Calculated properties

CuCoO5P (#74) | r²SCAN+U | volume: 10.7 Å³ per atom
IrCaSi3 (#107) | PBE | volume: 17.6 Å³ per atom
orthorhombic lanthanum manganese oxide | PBE+U | formation energy: -2.90 eV per atom; vs experiment: formation enthalpy -1425 kJ/mol (298.15 K, experimental standard enthalpy)
Zr2CdN2Cl4 (#186) | r²SCAN+rVV10 | bulk modulus: 41 GPa